| formula | space group | case | experimental value | theory | remark | conduction-band effective mass [m_0] |
|---|---|---|---|---|---|---|
| GeAl2HfO6 | P4/mmm | - | - | WC | - | 0.42 |
| CaSrTi2O6 | P4/mmm | on the lattice of CaSrHf2O6 | - | mBJ | doubtful | 0.92 |
| 15R-SiC | - | +1% biaxial strain in (0001), no Poisson relaxation | unstrained SiC (15R, R3m): electron mass 1 m_e | mBJ | - | 0.38 |
| NaScZr2O6 | P4/mmm, No. 123 | - | - | GGA-PBEsol | doubtful | 0.78 |
| Hf2ZrSiO8 | P2, No. 3 | - | - | PBE+U | - | 0.93 |
| tetragonal SrTiO3 | - | - | electron mass 1.5 m_e (single crystal, quantum oscillations) | LDA | - | 0.55 |
| CsNbWO6 | Imma, No. 74 | +3% (100) biaxial strain | - | r²SCAN | - | 0.82 |
| rock-salt AgCl | - | pressure: 1 GPa | AgCl (Fm-3m) at ambient pressure: electron mass 0.43 m_e (polaron) | GGA-PBEsol | - | 0.25 |
| RbAlO2 | Fd-3m, No. 227 | at the lattice parameters of KAlO2 | - | GGA-PBE | - | 0.39 |
| AlBP2 | P3m1, No. 156 | +2% biaxial strain in (0001), no Poisson relaxation | - | GGA-PBEsol | - | 0.41 |
| Sn3SiO8 | Immm | +2.25% biaxial strain in the (001) plane, other dimensions held | - | GGA-PBE | doubtful: the gap is so narrow that the bands may be inverted | 0.13 |
| In4GaAlN6 | Cm, No. 8 | -3.6% uniaxial strain parallel to [100] | - | r²SCAN | - | 0.11 |
| PbSe | - | sheet, isotropic in-plane strain of +2% | - | PW91 | - | 0.13 |
| Mg3Hg3Zn2Se8 | Cmm2 | - | - | LDA | - | 0.07 |
| Al8C4S3O | R3m, No. 160 | +1% (0001) biaxial strain | - | GGA-PBEsol | - | 0.31 |
| Sr2MgWO6 | I4/m | - | - | GGA-PBE | - | 1.28 |
| SrCaHf2O6 | P4/mmm, No. 123 | - | - | PBEsol+U | - | 0.48 |
| Rb2CsScF6 | I4/m, No. 87 | - | - | r²SCAN | - | 0.52 |
| ordered W0.75Mo0.25Se2 | Pmm2, No. 25 | +1.5% (010) biaxial strain | - | GFN1-xTB (tight binding) | doubtful | 0.96 |
| Cs2SiCl2F4 | I4/mmm, No. 139 | -0.5% (110) biaxial strain | - | GGA-PBEsol | - | 0.50 |
| SiO2 | Cc | -3% uniaxial strain along [100] | SiO2 (amorphous): electron mass 0.5 m_e (film, tunnelling effective mass, thermally grown thin oxide, Fowler-Nordheim tunnelling) | r²SCAN | - | 0.55 |
| LaYAl2O6 | I-42m, No. 121 | - | - | LDA | - | 0.63 |
| HfZrS3Se | P3m1, No. 156 | +2% uniaxial strain parallel to [0001] | - | r2SCAN+rVV10 | - | 0.57 |
| In3Se2S | - | sheet | - | GGA-PBE | - | 0.20 |
| ordered W0.5Mo0.5O3 | Amm2, No. 38 | - | - | r²SCAN | - | 0.47 |
| ordered In0.75Al0.25N | P3m1, No. 156 | - | - | GGA-PBEsol | doubtful: the gap is so narrow that the bands may be inverted | 0.05 |
| ordered InSe0.25S0.75 | P1, No. 1 | +1.5% (001) biaxial strain | - | PBE+D3(BJ) | - | 0.27 |
| ordered Mg0.25Zn0.75O | I-42m, No. 121 | - | - | GGA-PBEsol | - | 0.20 |
| NbOBr3 | C2/m, No. 12 | at the lattice parameters of PaOBr3 | - | r²SCAN | doubtful | 4.14 |
| Zn3S2Se | P3m1, No. 156 | - | - | GGA-PBE | - | 0.14 |
| Au3TaS2Te2 | Cmm2, No. 35 | -1.6% (010) biaxial strain | - | LDA | - | 0.25 |
| MgZn6O7 | C2/m, No. 12 | at the lattice parameters of CdZn6O7 | - | LDA | - | 0.21 |